We ran PBE on magnesium manganese fluoride (MgMn2F6) (space group C2/m, no. 12) and found that its formation energy is -2.71 eV per atom.
When CaPt2O4 (space group P42/mmc) is calculated with r2SCAN, the formation energy is -1.33 eV per atom.
Experimentally, Rb2SiF6 (Fm-3m) has a formation enthalpy of -2912 kJ/mol, or -3.353 eV/atom (298.15 K, National Bureau of Standards evaluated thermochemical data). When rubidium silicofluoride (Rb2SiF6) (space group Fm-3m, no. 225) is calculated with r2SCAN, the formation energy is -3.42 eV per atom.
When LiScF4 (space group P2/c) is calculated with r2SCAN, the formation energy is -3.88 eV per atom.
When intermetallic TiNb2Os3 (space group P2/m, no. 10) is calculated with r2SCAN, the formation energy is -0.41 eV per atom.
When yttrium beryllium carbide (YBeC4) (space group I41/amd, no. 141) is calculated with r2SCAN, the formation energy is -0.04 eV per atom.
We ran PBEsol on LuTbCF2 (space group P3m1, no. 156) and found that its formation energy is -2.42 eV per atom.
When NaLaTc2O6 (space group Pmn21) is calculated with r2SCAN+rVV10, the formation energy is -2.35 eV per atom.
When beryllium chromium fluoride (Be2CrF6) (space group I4/m, no. 87) is calculated with r2SCAN+U, the formation energy is -3.18 eV per atom.
We ran r2SCAN on K2Ta3Se9 (space group Cm) (no spin) and found that its formation energy is -0.90 eV per atom.
When Hg4Se3S (space group Pm) is calculated with optB86b-vdW, the formation energy is -0.12 eV per atom.
We ran r2SCAN on NaSbSe2 (space group Cc, no. 9) and found that its formation energy is -0.75 eV per atom.
When NiAs-type chromium monoselenide is calculated with r2SCAN, the formation energy is -0.69 eV per atom.
When BAsTe3 (space group Pc, no. 7) is calculated with r2SCAN+rVV10, the formation energy is 0.24 eV per atom.
We ran r2SCAN on cobalt sulfide (Co4S5) (space group I-4, no. 82) and found that its formation energy is -0.35 eV per atom.
We ran r2SCAN on cesium zinc iridium fluoride (CsZnIrF6) (space group Imma, no. 74) and found that its formation energy is -2.29 eV per atom.
When K2O (Fm-3m) is measured, the formation enthalpy is -363.3 kJ/mol (298 K, Kubaschewski thermochemical tables). We ran rev-vdW-DF2 on dipotassium monoxide (K2O) (space group R-3m, no. 166) and found that its formation energy is -1.12 eV per atom.
When Sc3CuAu2Al3 (space group P-62m) is calculated with r2SCAN, the formation energy is -0.74 eV per atom.
We ran r2SCAN+rVV10 on rubidium europium sulfide (RbEuS2) (space group R-3m, no. 166) and found that its formation energy is -1.86 eV per atom.
We ran r2SCAN on manganese rhodium boride (Mn2Rh2B) (space group P4/mmm, no. 123) and found that its formation energy is -0.32 eV per atom.
We ran r2SCAN on Bi3Pt3O11 (space group Pn-3) and found that its formation energy is -0.99 eV per atom.
We ran r2SCAN+rVV10 on rubidium silver tin telluride (Rb2Ag2SnTe4) (space group P2/c, no. 13) and found that its formation energy is -0.60 eV per atom.
We ran r2SCAN+rVV10 on cesium zirconium chloride (Cs3Zr2Cl9) (space group P63/mmc, no. 194) and found that its formation energy is -2.31 eV per atom.
When intermetallic Lu3Pd2Al4 (space group P-62m, no. 189) is calculated with r2SCAN, the formation energy is -0.73 eV per atom.
We ran r2SCAN+U on magnesium cobalt platinum oxide (Mg4Co2PtO8) (space group I4/mmm, no. 139) and found that its formation energy is -2.12 eV per atom.
We ran HSE06 on rubidium copper antimonide (Rb3Cu3Sb2) (space group R-3m, no. 166) and found that its formation energy is -0.31 eV per atom.
We ran r2SCAN on calcium iridium germanide (Ca4Ir7Ge6) (space group Im-3m, no. 229) and found that its formation energy is -0.66 eV per atom.
When FeP2O6 (space group I-42m, no. 121) is calculated with r2SCAN+U, the formation energy is -2.23 eV per atom.
When Mn2SbO6 (space group P42/mnm) is calculated with r2SCAN, the formation energy is -1.86 eV per atom.
We ran r2SCAN on BaIBr (space group Pnma) and found that its formation energy is -2.36 eV per atom.
When intermetallic ZrTaOs2Ir4 (space group I4/mmm, no. 139) is calculated with PBE, the formation energy is -0.51 eV per atom.
When iron chromium telluride (FeCr2Te4) (space group C2/m, no. 12) is calculated with r2SCAN+rVV10, the formation energy is -0.31 eV per atom.